Calculated properties

Crystal, Symmetry, System, Functional, Volume per atom [Å³ per atom], experiment
ScCuSi, P63/mmc, -, PBEsol, 15.5, -
Cr3Sn, P63/mmc, -, PET-OMat-S (machine-learned potential), 14.2, -
CuRuAl2, P4/mmm, 1 + 1 superlattice, PET-OMat-S (machine-learned potential), 13.4, -
Mg2RuIrZn2, Cm, 2 + 2 superlattice, PBEsol, 14.5, -
Cu2InGaO4, R-3m, 2/2 superlattice, PBEsol, 12.3, -
IrNi3, Imm2, -, SevenNet-0 (machine-learned potential), 11.9, -
Bi4TeSeS, R3m, 1 + 1 superlattice, rVV10, 32.4, -
NbCo2, Fd-3m, -, TM, 12.3, volume = 12.95 Å³/atom (diffraction)
B2 PdAl, Pm-3m, -, HSE06, 14.2, -
RhAl2, Fm-3m, -, WC, 16.6, -
ordered ZnSe0.5S0.5, P-4m2, 3/3 superlattice, PET-OMat-S (machine-learned potential), 21.9, -
HfTiZr2Ta4Ge4, P4mm, 1/1 superlattice, PET-MAD-S 1.6 (machine-learned potential), 18.2, -